Calculated properties

compound; symmetry; system; method; remark; result; experiment
strontium diazenide (SrN2); I4/mmm; H_i[0], 24-atom supercell, N-rich conditions; r2SCAN+D3(BJ); doubtful: it includes the strain energy of another functional's geometry; formation energy 0.66 eV; -
zinc-blende gallium nitride; -; (110) slab, thickness t = 11.3 Å; PET-OMat-S (machine-learned potential); -; surface energy 1.74 J/m²; -
beta-Si3N4; P63/m; (0001) surface, 7.3 Å film; vdW-DF; -; electron affinity 3.97 eV; Si3N4 (amorphous): electron affinity = 2.1 eV
ordered Si2.5Ge0.5C2; Cm; H_i[0], 30-atom supercell, referenced to the pure elements; PBE+D3(BJ); doubtful: it includes the strain energy of another functional's geometry; formation energy 0.50 eV; -
Al5P4As; R3m; (11-20) surface, 3.9 Å film; PBE; -; surface energy 0.66 J/m²; -
ordered Ga0.5Al0.5N; P3m1; (11-20) slab, thickness t = 6.3 Å; LDA; -; ionization energy 6.15 eV; -
Ta2NbC3; P-3m1; N_i[0], 24-atom supercell, referenced to the pure elements; PET-OMat-S (machine-learned potential); -; formation energy 3.98 eV; -
HfTaN2; P-6m2; (11-20) slab, thickness t = 4.5 Å; r2SCAN; -; density of states within about 0.2 eV of the Fermi level 0.645 states/eV per atom; -
W2MoS6; Cm; nanosheet, 1 layer thick; LDA; -; electron affinity 4.19 eV; -
Ti2Si2N4SO; Cm; -; LDA; doubtful: it includes the strain energy of another functional's geometry; formation energy -1.69 eV per atom; -
monoclinic ZrO2; P21/c; -; PBE; -; calculated smallest direct gap 3.709 eV; smallest direct gap = 5.3 eV (monoclinic, electron energy loss spectroscopy)
β-Sn3N4; P63/m; (0001) surface, 3.5 Å film; PBE; -; "mean distance to the nearest neighbour 2.037 Å; distance between the film's outermost nuclei 3.034 Å; shortest distance between two atoms 2.023 Å"; -
Co3NiSi8; I4/mmm; V_Co[0] (site 1 of 2), 24-atom supercell, referenced to the pure elements; MACE-MPA-0 (machine-learned potential); -; formation energy 2.82 eV; -
CGeSi4; Imm2; (010) slab, thickness t = 5.4 Å; PBE; -; density of states within about 0.2 eV of the Fermi level 0.454 states/eV per atom; -
silver bismuth sulfide (AgBiS2); R-3m; -; PBE; -; "lattice constant a 4.047 Å; lattice constant c 19.07 Å"; a = 4.07, c = 19.06 Å (β, matildite)
ordered PbS0.75Se0.25; R-3m; P_S (site 2 of 2), 1 in every 12 substituted; PBE; -; "calculated widest gap near the Fermi level 0.242 eV; calculated gap between filled and empty levels 0.000 eV"; -
α-quartz silica; -; (0001) slab, thickness t = 5.5 Å; PBE+D3; -; electron affinity 4.87 eV; SiO2 (amorphous): electron affinity = 0.9 eV (298 K)
PdSn4; Ccce; -; LAK; doubtful: it includes the strain energy of another functional's geometry; formation energy 0.05 eV per atom; formation enthalpy = -135 kJ/mol
NiCuZn2; Pmmm; -; PBEsol; -; volume 11.9 Å³ per atom; -
In2Al3As5; Imm2; -; PBEsol; -; electron effective mass 0.06 electron masses; -
scrutinyite (lead dioxide); -; (100) slab, thickness t = 5.1 Å; PBEsol; -; calculated smallest direct gap 0.536 eV; -
CdZnO2; P-4m2; neutral Zn-on-Cd antisite, under -2.4% of biaxial strain in the (001) plane (on the ordered crystal's own axes), 32-atom cell; PBEsol; -; calculated gap between filled and empty levels 0.000 eV; -
Ca3La3CdPb; R-3m; -; PBEsol; -; elastic Debye temperature 191.2 K; -
ordered Cd0.5Zn0.5Se0.5Te0.5; R3m; (11-20) slab, thickness t = 19.7 Å; HSE06@PBE; -; calculated band gap 1.72 eV; -
ordered Ta0.5Nb0.5C; P-6m2; -; PBEsol; -; bulk modulus 299 GPa; -
Ir2ZnSi2; P-3m1; (0001) slab, thickness t = 11.0 Å; PBE; -; surface energy 1.30 J/m²; -
ordered AlIn0.5Ga0.5O3; R3; -; PBEsol; -; "hole mass (harmonic mean over directions) 1.633 m_e; shear modulus (Hill average) 108.9 GPa; Young's modulus (Hill average) 277.7 GPa; elastic constant C11 394.9 GPa; elastic constant C12 162.6 GPa; elastic constant C13 109.3 GPa"; -
lead chloride (PbCl2); -; nanosheet; r2SCAN; -; mean in-plane Young's modulus of the sheet 16.31 N/m; -
In3Ga3As2P4; Cm; -; MACE-MPA-0 (machine-learned potential); -; "shear modulus (Hill average) 30.62 GPa; Young's modulus (Hill average) 79.44 GPa; highest zone-centre vibration of the computed cell 340.4 cm⁻¹; energy of mixing from InGaAs2 and InGaP2 in the R3m structure -5.325 meV/atom"; -
InAl4Sb5; P1; neutral Al vacancy (site 4 of 4), 30-atom cell; AM05; doubtful; "net spin moment of the cell 0.000 μB; largest spin moment on one atom 0.000 μB"; -
ordered Ba0.5Sr0.5MnO3; P-6m2; -; PBEsol; not the ground state; largest spin moment on one atom 2.392 μB; -
IrRh5; -; (100)-cut slab, ~13 Å thick ({111} of the parent cubic lattice), outermost Rh replaced by Co; PBE; -; work function 4.72 eV; -